formula  space group  system  theory  remark  result  measured
Ga1 In1 S1 Se1  Pm, #6  (1,1) superlattice  PET-OMAD-S (machine-learned potential)  -  shear modulus (Hill average) 20.21 GPa; Young's modulus (Hill average) 49.56 GPa; highest zone-centre vibration of the computed cell 331.0 cm⁻¹; Poisson's ratio (Hill average) 0.226; longitudinal speed of sound in a polycrystal 3.244 km/s; transverse speed of sound in a polycrystal 1.929 km/s  -
GaSbAl2N2As2  P3m1  1 + 1 superlattice  MACE-MPA-0 (machine-learned potential)  -  formation energy -0.18 eV/atom  -
La4BiSbO4  P4/nmm  2 + 2 superlattice  MS2  doubtful  density of states within about 0.4 eV of the Fermi level 0.168 states/eV per atom  -
ordered AlSb0.5As0.5  P-4m2, #115  (4,4) superlattice  PET-OMAD-S+D3(BJ) (machine-learned potential)  -  volume 25.1 Å³/atom  -
Cl1 Rb1  Pm-3m, #221  -  HSE06  -  calculated band gap 6.09 eV  Cl1 Rb1 (NaCl type, Fm-3m): band gap 8.2 eV
Mg1 S3 Si1  -  freestanding sheet, double layer, interlayer rotation 180°, S–S eclipsed across the interface  r2SCAN  doubtful  work function 4.98 eV  -
Ga1 Se1  -  freestanding sheet, two monolayers in the same orientation, selenium above selenium  PBE+D3(BJ)  -  lattice constant a 3.767 Å; mean distance to the nearest neighbour 2.461 Å; height between the outermost atoms 13.41 Å; spacing of the two layers' centres 8.591 Å  -
ordered Ga0.5Al0.5As  P3m1, #156  -  PBEsol  -  lattice constant a 3.997 Å; lattice constant c 6.578 Å; density 4.499 g/cm³; mean distance to the nearest neighbour 2.451 Å; mean distance from As to its 4 nearest neighbours 2.454 Å  -
ordered In0.5Ga0.5Te  -  freestanding sheet, two monolayers in the same orientation, tellurium above tellurium  r²SCAN+D4  doubtful  electron affinity 3.83 eV  -
Bi2 Se2 Te1  -  freestanding sheet, two monolayers in the same orientation, selenium above selenium  LDA  -  electron affinity 5.03 eV  -
WS2  -  sheet, two layers, parallel, S over S  revPBE  -  ionization energy 5.41 eV  -
Au1 Bi4 Pd1 Sn4  P2221, #17  (2,2) superlattice  SCAN  doubtful: it includes the strain energy of another functional's geometry  formation energy -0.03 eV/atom  -
Na2GaAlO4  P-3m1  -  PBE  -  formation energy -1.87 eV/atom  -
A-type La2O3  -  -  r2SCAN  doubtful  hole mass (harmonic mean over directions) 1.563 m_e  -
Ag1 Ga1 O2  P3m1, #156  -  MACE-MPA-0 (machine-learned potential)  -  volume 13.9 Å³/atom  Ag1 Ga1 O2 (Pna21): volume 13.59 Å³/atom (293 K, diffraction)
Mo6 Nb1 W1  Pmmm, #47  (1,1) superlattice  LDA  -  density of states within about 0.4 eV of the Fermi level 0.551 states/eV per atom  -
AlGaP2  P-4m2  3 + 3 superlattice  PET-OMAD-S (machine-learned potential)  -  volume 20.3 Å³/atom  -
NbMoSe2S2  P3m1  4 + 4 superlattice  PBE+D3(BJ)  -  density 5.956 g/cm³; mean distance to the nearest neighbour 2.496 Å; lattice constant a 3.282 Å; lattice constant c 24.57 Å; mean distance from S to its 3 nearest neighbours 2.445 Å; mean distance from Se to its 3 nearest neighbours 2.546 Å  -
MgCdSi2P4  I-4  -  r2SCAN  -  formation energy -0.41 eV/atom  -
TaNb3BiAsP2  Pm  2 + 2 superlattice  PET-OMAD-S (machine-learned potential)  -  formation energy -0.57 eV/atom  -
O6 Sr2 Ti1 Zr1  P4/mmm, #123  (1,1) superlattice  PBEsol  doubtful  mean electron effective mass 0.65 m_e  -
Pd1 Pt1 Se4  P2/m, #10  -  PBE+D3(BJ)  -  density 8.741 g/cm³; mean distance to the nearest neighbour 2.518 Å; lattice constant a 4.764 Å; lattice constant b 3.768 Å; lattice constant c 6.535 Å; β of the conventional cell 90.31 °  -
C1 N2 Nb1 Ta1 V1  Amm2, #38  (1,1) superlattice  PBEsol  -  calculated band gap 0.00 eV  -
C1 N3 Zr4  C2/m, #12  -  PET-OMAD-S (machine-learned potential)  -  volume 12.0 Å³/atom  -
Se4 Sn1 Ti1  I-4, #82  -  PBE  -  hole mass (harmonic mean over directions) 0.717 m_e  -
In2AlGaAs2Bi2  Pmm2  2 + 2 superlattice  PBEsol  -  formation energy -0.06 eV/atom  -
C4 Hf1 Nb2 Ta1  P-6m2, #187  (1,1) superlattice  MACE-MPA-0 (machine-learned potential)  -  volume 13.4 Å³/atom  -
Ge2 O8 Si1 Sn1  P1, #1  (2,2) superlattice  MACE-MPA-0+D3(BJ) (machine-learned potential)  -  volume 15.7 Å³/atom  -
Cd2 Mg1 Te4 Zn1  P-4m2, #115  (2,2) superlattice  PBEsol  -  volume 32.4 Å³/atom  -
C  -  freestanding sheet  LDA  doubtful  work function 4.48 eV  -
Bi2 Se1 Te2  -  freestanding sheet, bilayer, parallel stacking, Te over Bi  HSE06  -  electron affinity 4.43 eV  -
AlGaNP  Pc  2 + 2 superlattice  PBE  -  density 3.745 g/cm³; mean distance to the nearest neighbour 2.058 Å; lattice constant a 5.856 Å; lattice constant b 7.050 Å; lattice constant c 6.086 Å; β of the conventional cell 90.03 °  -